Simulation summary

According to PBEsol, cubic cesium antimonide (pressure: 1.5 GPa) has a computed min. direct gap of 1.072 eV. Measurements on Cs3Sb (alloy, Fd-3m) at ambient pressure find a band gap of 1.6 eV (300 K).
According to LDA (VWN), AlBN2 (P-6m2) (at 2 GPa) has a computed min. direct gap of 2.130 eV.
At the HSEsol level, TaNbO5 (Pm) (uniaxial ε_[001] = +2%, ε_⊥ = 0) shows a computed min. direct gap of 4.194 eV.
At the r2SCAN level, YPdTlO4 (I4mm) (remark: doubtful: the gap is so narrow that the bands may be crossed or inverted) shows a computed min. direct gap of 0.751 eV.
According to HSE06@PBE, ordered Zn0.25Cd0.75S (Cm) (uniaxial strain ε = +1% along [001]) has a computed min. direct gap of 2.266 eV.
According to rSCAN, GaAlPAs (Pmm2) has a computed min. direct gap of 1.801 eV.
According to PBE, cadmium metasilicate (CdSiO3) (C2/m) has a computed min. direct gap of 1.555 eV. When CdSiO3 (P21/c) is measured, the band gap is 5.1 eV (powder, 10 K, synchrotron UV-VUV luminescence excitation edge).
According to PBEsol, SnGe2Te3 (P-3m1) (+1% biaxial strain parallel to (0001)) (remark: doubtful: the gap is so narrow that the bands may be crossed or inverted) has a computed min. direct gap of 0.136 eV.
According to PBEsol, Sr2ZrHfO6 (I4/m) (-1.5% biaxial strain parallel to (110)) has a computed min. direct gap of 3.960 eV.
At the PBE level, PX-phase lead titanate (-2.25% biaxial strain parallel to (110)) shows a computed min. direct gap of 2.525 eV.
At the rSCAN level, Ge2Si3 (Cm) (-3% biaxial strain in the (010) plane, other dimensions held) shows a computed min. direct gap of 0.995 eV.
According to HSE03, wurtzite AlN (P63mc) has a computed min. direct gap of 5.292 eV. In experiments on it, the band gap is 6.28 eV (hexagonal, 0 K).
According to HSE06@PBE, ordered In0.5Al0.5N (I-42d) has a computed min. direct gap of 2.505 eV. When In0.5Al0.5N (alloy, wurtzite, P63mc) is measured, the optical gap is 2.56 eV (film, sputtered on sapphire, degenerate n-type 10^20-10^21 cm-3, Burstein-Moss shifted).
At the WC level, a nanosheet of indium monosulfide (InS) (using the InSe cell parameters) shows a computed min. direct gap of 1.087 eV.
According to PBE+D3(BJ), GaB5N3Sb3 (C2) (pressure: 3 GPa) has a computed min. direct gap of 0.435 eV.
At the HSE06 level, MgZn4S4Se (R3m) (+2.4% biaxial strain in the (0001) plane) shows a computed min. direct gap of 2.860 eV.
According to r2SCAN, Ga2Al2AsSb3 (R3m) (uniaxial ε_[0001] = -2.25%, ε_⊥ = 0) has a computed min. direct gap of 0.719 eV.
At the optB88-vdW level, NaYZr2O6 (Amm2) (relaxed from the Cm phase) shows a computed min. direct gap of 3.923 eV.
According to mBJ, Sr2SnS4 (Ama2) (+1.2% biaxial strain parallel to (010)) has a computed min. direct gap of 3.409 eV.
According to HSE06@PBE, Y2Si2O7 (P21/m) (-1% uniaxial strain along [100]) has a computed min. direct gap of 7.203 eV.
At the PBE level, BAlAsSb (R3m) shows a computed min. direct gap of 1.081 eV.
At the PBE+D3 level, ordered In0.5Ga0.5P (Cm) (pressure: 1 GPa) shows a computed min. direct gap of 1.082 eV. As measured, In0.5Ga0.5P (alloy, F-43m) at ambient pressure has a band gap of 1.9 eV (298 K, direct, random alloy (disordered Ga/In)).
According to PBE, strontium magnesium tungstate (Sr2MgWO6) (I4/m) (uniaxial strain ε = +1.6% along [001]) has a computed min. direct gap of 3.151 eV. Experimentally, unstrained Sr2MgWO6 (I4/m) has an optical gap of 3.6 eV (at room temperature, from the onset of optical absorption).
At the PBEsol level, ordered Cd0.8Hg0.2Te (I-4) ((001) biaxial strain, ε_∥ = +2%, ε_⊥ = 0) shows a computed min. direct gap of 0.198 eV. As measured, unstrained Cd0.8Hg0.2Te (alloy, F-43m) has a band gap of 1.05 eV (300 K, optical transmission).
According to PBE0, ordered In0.75Al0.25Sb (Pmm2) has a computed min. direct gap of 1.463 eV.
At the HSE06 level, MgCdZn4O6 (Cm) shows a computed min. direct gap of 2.376 eV.
According to LDA, LiBiZr2S6 (Pmm2) has a computed min. direct gap of 1.321 eV.
According to PBEsol, TiSiC2 (P63mc) (pressure: 8 GPa) has a computed min. direct gap of 0.971 eV.
According to GW (G0W0 from PBE), Li2ZrTeO6 (R3) has a computed min. direct gap of 5.645 eV.
According to GFN1-xTB (tight binding), willemite-II Si3N4 (I-43d) (-2% uniaxial strain along [111]) has a computed min. direct gap of 4.805 eV. When unstrained Si3N4 (c (cubic), Fd-3m) is measured, the band gap is 4.8 eV.
According to PBE, YBiH2O4 (Pm) has a computed min. direct gap of 3.236 eV.
At the HSE06 level, cadmium selenide (CdSe) (P3221) shows a computed min. direct gap of 1.065 eV. When CdSe (P63mc) is measured, the band gap is 1.74 eV (300 K).